| Crystal | Symmetry | Case | expt. | Functional | Result |
|---|---|---|---|---|---|
| Cs4RbCuSb2 | R-3m, no. 166 | uniaxial strain ∥ [1-100]: -1% | - | DFT (PBEsol) | energy difference ΔE with respect to the unstrained lattice 0.152 meV per atom; uniaxial stress (+ tensile, − compressive) -0.102 GPa |
| FeB | P-6m2 | - | FeB (Pnma): volume 8.23 Å³/atom (300 K, diffraction) | DFT (PBEsol) | mean atomic volume 8 Å³ per atom |